monoclinic nickel cobalt telluride NiCoTe3 (P2/m, #10) / r2SCAN+rVV10 / computed band gap: 0.00 eV
orthorhombic scandium oxide Sc3O4 (Pnma, #62) / r2SCAN / computed band gap: 0.00 eV
monoclinic iron tin antimonide Fe3Sn6Sb (C2/m, #12) / r2SCAN / computed band gap: 0.00 eV
trigonal Cu3Fe3Sc5CrO15 (P31m, #157) / r2SCAN+U / computed band gap: 0.97 eV
CsHgBr3 (R-3c) / HSE06 / computed band gap: 0.00 eV [experiment: CsHgBr3 (trigonal noncentrosymmetric, P32): band gap 3.0 eV (powder, UV-vis diffuse reflectance)]
MoB2O6 (P1) / HSE06 / computed band gap: 4.26 eV
monoclinic nickel scandium telluride Ni2Sc2Te5 (Cm, #8) / r2SCAN+rVV10 / computed band gap: 0.00 eV
trigonal indium hafnium oxide In2HfO5 (P-3m1, #164) / r2SCAN / computed band gap: 2.29 eV
ZnGa2SiS6 (Pna21) / r2SCAN+rVV10 / computed band gap: 3.13 eV
tetragonal AgNbSiS4 (P4122, #91) / r2SCAN+rVV10 / computed band gap: 0.00 eV
CoNiIn3 (C222) / LDA / computed band gap: 0.00 eV
monoclinic hafnium oxide Hf3O4 (P21, #4) / r2SCAN / computed band gap: 0.00 eV
triclinic B28C3 (P1, #1) / HSE06 / computed band gap: 2.16 eV
monoclinic Ga5Ge2Bi (Pm, #6) / r2SCAN / computed band gap: 0.00 eV
NdCrO4 (I41/amd) / r2SCAN+U (remark: 4f levels left out) / computed band gap: 0.46 eV
orthorhombic Rb2CdOF2 (Immm, #71) / GW (G0W0@HSE06) / computed band gap: 3.89 eV